Simulation summary

Calculations on Mg3Sb2As2P2 in Cmm2 (-0.5% uniaxial strain along [010]) with PBEsol yield a volume of 26.5 Å³/atom.
With PBE, we obtain for Mg$_3$ZnO$_4$ in Pm$\bar{3}$m, no. 221 (uniaxial [111] strain of -1.5%) an electron effective mass of 0.27 m_e.
With PBE, we obtain for LaGdCuO4 in I4mm (+0.75% biaxial strain in the (001) plane) a largest spin moment on one atom of 6.768 μB, an energy relative to the unstrained cell of 1.479 meV/atom and a mean in-plane stress, positive in tension of 2.523 GPa.
With LDA, we obtain for NiPdGe$_2$ in Pmn2$_1$, no. 31 (-4.5% (001) biaxial strain) a volume of 13.8 Å³/atom.
With PBE, we obtain for Cs4SnPBr3 in P-6m2 a density of 3.264 g/cm³, a mean distance to the nearest neighbour of 3.388 Å, a lattice constant a of 10.55 Å, a lattice constant c of 4.856 Å and a mean distance from the Br site to its 6 nearest neighbours of 3.791 Å.
With PBEsol, we obtain for chalcopyrite copper indium disulfide (uniaxial [110] strain of -0.75%) a mean transverse strain of 0.255 %.
Calculations on FeCo6Pt in P4/mmm (+0.75% biaxial strain in the (110) plane) with PBEsol yield a magnetic moment of 1.61 μB/atom.
Calculations on MnFePt in P3m1 with PBE (remark: not the ground state) yield a density of states within about 0.2 eV of the Fermi level of 0.737 states/eV per atom, a mean Fermi velocity of 3.941 10⁵ m/s, a spin polarisation near the Fermi level of -36.31 % and a largest spin moment on one atom of 3.660 μB.
Calculations on Mn$_3$Pd$_2$BiSb in Fd$\bar{3}$m, no. 227 with PBE yield a volume of 18.6 Å³/atom.
When unstrained CoPd (Fm-3m) is measured, the saturation moment per atom is 1.16 μB (extrapolated to 0 K and infinite field, magnetic induction). Calculations on CoPd in R$\bar{3}$m, no. 166 (uniaxial [0001] strain of +2.25%) with revTPSS yield a magnetic moment of 1.10 μB/atom.
Calculations on GaSc$_3$O$_6$ in R3, no. 146 (+2% (0001) biaxial strain) with r²SCAN+rVV10 yield an electron effective mass of 2.02 m_e.
With revPBE, we obtain for GeTiO$_4$ in Cmmm, no. 65 a theoretical smallest direct gap of 1.159 eV.
With PBEsol, we obtain for α2-Ti$_3$Ga (+3% [11$\bar{2}$0]/[0001] shear strain) an energy relative to the unstrained cell of 2.656 meV/atom and a shear stress of 1.816 GPa.
Calculations on NbMoRu$_6$ in P4/mmm, no. 123 (+1% (001) biaxial strain) with rev-vdW-DF2 yield a density of states within about 0.2 eV of the Fermi level of 1.069 states/eV per atom, an energy relative to the unstrained cell of 3.642 meV/atom and a mean in-plane stress, positive in tension of 3.960 GPa.
Calculations on Li7Pb2 in Cmmm (-0.75% uniaxial strain along [100]) with r²SCAN yield a density of states within about 0.4 eV of the Fermi level of 0.163 states/eV per atom.
Calculations on Mn$_3$Co$_3$Sn$_2$ in Amm2, no. 38 (-1% (001) biaxial strain) with r²SCAN yield a density of states within about 0.2 eV of the Fermi level of 0.546 states/eV per atom, a spin polarisation near the Fermi level of -33.10 % and a largest spin moment on one atom of 3.630 μB.
With PBE+U, we obtain for CuCrSiO$_4$ in Pnma, no. 62 a lattice constant a of 10.49 Å, a lattice constant b of 5.864 Å and a lattice constant c of 4.917 Å.
Calculations on Ge3SiO8 in Cmmm (+0.5% biaxial strain in the (100) plane) with PBE yield a volume of 9.4 Å³/atom.
Calculations on a free-standing 2D crystal of chromium phosphorus tetrasulfide with LDA yield an electron affinity of 5.02 eV.
With PBE, we obtain for Mg2Ni8P in P4/mmm a formation energy of -0.23 eV/atom.
With PBE0, we obtain for Si$_3$P$_4$ in P6$_3$/m, no. 176 (external pressure of 2 GPa) a theoretical band gap of 1.30 eV.
Calculations on Si$_7$C$_4$Ge$_3$ in R3m, no. 160 (external pressure of 1.5 GPa) with rev-vdW-DF2 yield a volume of 14.2 Å³/atom.
Calculations on Ti$_3$NiSi$_4$ in Pm, no. 6 (+0.75% (001) biaxial strain) with PBEsol yield a density of states within about 0.2 eV of the Fermi level of 0.488 states/eV per atom, an energy relative to the unstrained cell of 0.636 meV/atom and a mean in-plane stress, positive in tension of 0.870 GPa.
With LDA, we obtain for MnFeCo$_2$ in P4mm, no. 99 (remark: doubtful) a density of states within about 0.2 eV of the Fermi level of 1.555 states/eV per atom, a mean Fermi velocity of 2.592 10⁵ m/s, a spin polarisation near the Fermi level of -15.54 % and a largest spin moment on one atom of 1.333 μB.
Measurements on GeTe (R3m) find a highest zone-centre phonon of 122 cm⁻¹ (rhombohedral, A1 mode, Raman). Calculations on α-germanium monotelluride in R3m, no. 160 with MACE-MPA-0 (machine-learned potential) (remark: without LO-TO splitting) yield a highest zone-center phonon of 140 cm-1.
Calculations on YAuSb$_2$ in P4/nmm, no. 129 with PBEsol yield a formation energy of -0.70 eV/atom.
Calculations on ScMn$_4$Al$_8$ in I4/mmm, no. 139 (uniaxial [100] strain of +1.5%) with WC yield a density of states within about 0.4 eV of the Fermi level of 0.665 states/eV per atom.
With PBEsol, we obtain for IrAl$_5$ in R$\bar{3}$c, no. 167 (+1.6% (0001) biaxial strain) a strain normal to the (0001) plane of -1.780 %.
Calculations on SmNi4As12 in Im-3 with PBE yield a volume of 18.1 Å³/atom.
As measured, TiCu (P4/mmm) has a volume of 14.08 Å³/atom (diffraction). With r²SCAN, we obtain for TiCu in P6$_3$/mmc, no. 194 (remark: doubtful) a volume of 16.2 Å³/atom.
Calculations on TaNbRu6 in P4/mmm (+3.6% shear strain between [001] and [110]) with r²SCAN yield a mean distance to the nearest neighbour of 2.706 Å, a shortest distance from Nb to its first shell of neighbours of 2.706 Å and a longest distance from Nb to its first shell of neighbours of 2.777 Å.
With PBEsol, we obtain for Zn$_2$PI in R3m, no. 160 (external pressure of 1 GPa) a lowest optical phonon at the zone centre (negative if imaginary) of 46.45 cm⁻¹.